DFT results

[PBEsol] LuNi2B2C (I4/mmm): density of states within about 0.2 eV of the Fermi level = 0.477 states/eV per atom, Drude plasma energy (mean over directions) = 4.676 eV, Drude plasma energy (in the basal plane) = 4.748 eV, Drude plasma energy (along c) = 4.529 eV, resistivity times mean free path, ρλ (mean over directions) = 9.781 10⁻¹⁶ Ω m², resistivity times mean free path, ρλ (in the basal plane) = 9.662 10⁻¹⁶ Ω m²; vs expt.: plasma energy 4 eV (quoted from Bommeli et al. 1997), plasma energy 3.3 eV (in the basal plane, infrared reflectance)